Computed values

When LaScO3 (space group P3m1) is calculated with B3LYP, the calculated band gap Eg is 5.4 eV. Measurements on LaScO3 (Pnma) find a band gap of 6.0 eV (onset of optical conductivity).

We ran PBE on CuSbS2O8 (space group Pm) and found that its calculated band gap Eg is 0.0 eV.

We ran LDA on CaTi2S4 (space group Imma) and found that its calculated band gap Eg is 0.0 eV.

When Ge6TeSe5 (space group Cm) (+2.4% uniaxial strain along [001], other dimensions held) is calculated with HSE06@PBE (remark: doubtful: the step to a band edge, which was taken from another method's bands, may not hold here), the calculated band gap Eg is 0.4 eV.

When GaVCSn (space group P3m1) is calculated with revPBE, the calculated band gap Eg is 0.0 eV.

We ran GFN1-xTB (tight binding) on ordered Ge0.2Si0.8C (space group R3m) (on the lattice of PbSi4C5) and found that its calculated band gap Eg is 2.0 eV.

When KYS2 (space group R-3m) (-1.5% biaxial strain in the (0001) plane) is calculated with HSE06@PBE, the calculated band gap Eg is 3.3 eV. In the lab, KYS2 (R-3m) shows a band gap of 4.01 eV (doped, band edge in photoluminescence excitation).

We ran r²SCAN on ZrRuN2 (space group R-3m) (+3.6% shear strain between [0001] and [1-100]) and found that its calculated band gap Eg is 0.5 eV.

We ran PBEsol on B2NP (space group R3m) (-2.4% biaxial strain in the (0001) plane) and found that its calculated band gap Eg is 0.0 eV.

When WS2 (space group P63/mmc) (+1.2% biaxial strain in the (0001) plane) is calculated with LDA, the calculated band gap Eg is 0.8 eV. Experiment gives WS2 (layered van der Waals crystal, P63/mmc) a band gap of 1.4 eV (300 K, ionic liquid-gated ambipolar transistor transfer curves).

When zinc-blende Si0.5Ge0.5 (space group F-43m) (-0.75% biaxial strain in the (001) plane) is calculated with GW (G0W0@PBE), the calculated band gap Eg is 0.9 eV. In experiments on Si0.5Ge0.5 (alloy, amorphous), the optical gap is 1.43 eV (film, hydrogenated a-Si,Ge:H, about 50 at.% Ge, magnetron sputtered, Tauc plot).

We ran GW (G0W0@PBE) on CdS (space group P63/mmc) and found that its calculated band gap Eg is 1.1 eV. Measurements on CdS (wurtzite, zincblende) find a band gap of 2.42 eV (300 K, direct).